Calculated properties

formula  space group  system  measured  method  remark  result
AgAlFeGaRh4  I-4m2  -  -  PBEsol+DMFT  -  theoretical E_g 0.00 eV
V2Ti2O7  P-1  (010) surface, 5.0 Å film  -  r2SCAN  -  IP 5.00 eV
SnO (tin oxide)  -  nitrogen on the oxygen site (N_O) in a sheet, doped with 25% nitrogen  -  r2SCAN+rVV10  -  mean density of states in a window of roughly ±0.4 eV centred on E_F 0.421 states/eV per atom
AgAlTe2  I-42d  P substituting for Te, 1 in 16  undoped AgAlTe2 (chalcopyrite, I-42d): band gap 2.27 eV (direct)  HSE06  -  theoretical width of the largest electronic gap close to E_F 2.023 eV; theoretical E_LUMO − E_HOMO 0.000 eV
SrNb2O6 (strontium niobium oxide)  C2/m  chlorine on the oxygen site (Cl_O) (site 1 of 3), 1 in every 18 substituted  -  r2SCAN  -  lattice parameter a 10.16 Å; b-axis lattice constant 3.892 Å; unit-cell parameter c 7.823 Å; mean dopant–nearest-neighbour distance 2.467 Å; change in average atomic volume 4.601 %
ordered InAs0.4Sb0.6(010) slab  Imm2  11.2-Å-thick slab  bulk InAs0.4Sb0.6 (alloy, F-43m): optical gap 0.1 eV (298 K, approximate composition of gap minimum; may be raised by Moss-Burstein shift, optical absorption)  HISS  -  theoretical lowest direct band-gap energy E_dir 1.156 eV
AsS2  C2  -  -  rVV10  -  theoretical lowest direct band-gap energy E_dir 1.687 eV
Mg6NiO8  Fm-3m  neutral Mg vacancy, 30-atom cell, from the pure elements  -  r2SCAN+rVV10  -  defect formation energy 9.32 eV
O3S  P21/c  nickel on the sulfur site (Ni_S), 1 in every 8 substituted  -  r2SCAN  -  total spin magnetic moment of the cell 2 μ_B; maximum local spin moment 0.658 μ_B
ClOSc  Pmmn  two-dimensional crystal, layer count 1  -  r2SCAN+D3(BJ)  doubtful: two programs disagree under rVV10  harmonic mean of the directional hole effective masses 1.875 m₀
Au2Cu8Si (gold copper silicide)  -  (100) surface slab, film thickness ~13 Å, plane indexed on the ordered lattice  -  HSE06  -  theoretical E_g 0.00 eV
Mo-Pt compound MoPt5  P-62m  (10-10) surface plane, 8.3-Å-thick slab  -  PET-OMat-S (machine-learned potential)  -  E_surf 1.86 J m-2
Zr-Ti-Sn compound ZrTiSn  -  (001) surface slab, ~8 Å thick, indexed on the ordered crystal's axes, outermost Sn replaced by Pb  -  PBEsol+SOC  -  vacuum work function 3.59 eV
TaPt2  Pnma  (001) surface, 4.3 Å film  -  SevenNet-0 (machine-learned potential)  -  E_surf 1.48 J m-2
Co3Ga2Ge (cobalt gallium germanide)  Cmmm  silicon on the germanium site (Si_Ge), 1 in every 4 substituted  -  optPBE-vdW  -  mean density of states in a window of roughly ±0.4 eV centred on E_F 0.564 states/eV per atom; spin polarization P close to the Fermi level 15.95 %; total spin magnetic moment of the cell 5.785 μ_B; maximum local spin moment 0.549 μ_B
Ir-Co-Al compound IrCo4Al5  P4/mmm  (101) surface plane, 11.2-Å-thick slab  -  HSE12s  -  magnetic moment 0.53 μB per atom
MgPb2S2Se  I4/mmm  -  -  LDA  -  theoretical width of the largest electronic gap close to E_F 0.856 eV; theoretical E_LUMO − E_HOMO 0.856 eV
La-Sc compound La2Sc  R32  (10-10) surface plane, 7.1-Å-thick slab  -  HSE12s+SOC  doubtful: it includes the strain energy of another functional's geometry  E_surf 0.81 J m-2
PdPtGe (palladium platinum germanide)  P63mc  (10-10) surface plane, 10.6-Å-thick slab  -  r2SCAN  -  mean NN distance 2.459 Å; geometric slab thickness excluding atomic radii 9.480 Å; shortest interatomic distance 2.348 Å
BaMgBiF (barium magnesium bismuth fluoride)  P4/nmm  chlorine on the fluorine site (Cl_F), 1 in every 8 substituted  undoped BaMgBiF (LaOAgS-type (1111) tetragonal, P4/nmm): band gap 0.9 eV (powder, diffuse reflectance)  HSE06  -  theoretical width of the largest electronic gap close to E_F 1.514 eV; theoretical E_LUMO − E_HOMO 1.514 eV
TiRuSi (titanium ruthenium silicide)  Pnma  -  -  HSE06  -  mean density of states in a window of roughly ±0.4 eV centred on E_F 0.187 states/eV per atom
CrB-type NbB  Cmcm  (100) surface, 9.8 Å film  -  PBEsol  -  mean density of states in a window of roughly ±0.2 eV centred on E_F 0.512 states/eV per atom
Sr8In2P (strontium indium phosphide)  P-1  neutral indium interstitial (In_i), vs. pure elements, 33 atoms/cell  -  PBEsol  -  defect formation energy -0.62 eV
Y-Fe-Ga compound Y3Fe4Ga4  I-43m  (001) surface plane, 10.9-Å-thick slab  -  HSE12  -  mean density of states in a window of roughly ±0.2 eV centred on E_F 0.353 states/eV per atom; spin polarization P close to the Fermi level 45.48 %; maximum local spin moment 3.026 μ_B